Formula & Space group & Case & Functional & Result & measured \\
\hline
Y4Ni3Al & Pmm2 & compare: elements & LDA & V$_{LDA}$ 19.75 Å³/atom; LDA formation energy -0.411 eV atom⁻¹ & - \\
Sn$_{2}$Pd$_{2}$Mg & P-3m1, No. 164 & compare: elements & LDA & V$_{LDA}$ 18.85 Å³/atom; LDA formation energy -0.592 eV atom⁻¹ & - \\
EuSr$_{2}$As$_{4}$ & Fdd2, No. 43 & compare: elements & LDA & V$_{LDA}$ 25.67 Å³/atom; LDA formation energy -1.031 eV atom⁻¹; maximum local magnetic moment (LDA) 6.66 μ_B & - \\
CuFe$_{2}$Ge$_{2}$ & Pmma, No. 51 & compare: mixture & LDA & V$_{LDA}$ 12.21 Å³/atom; LDA formation energy -0.145 eV atom⁻¹; maximum local magnetic moment (LDA) 0.96 μ_B & volume 13.39 Å³/atom (diffraction) \\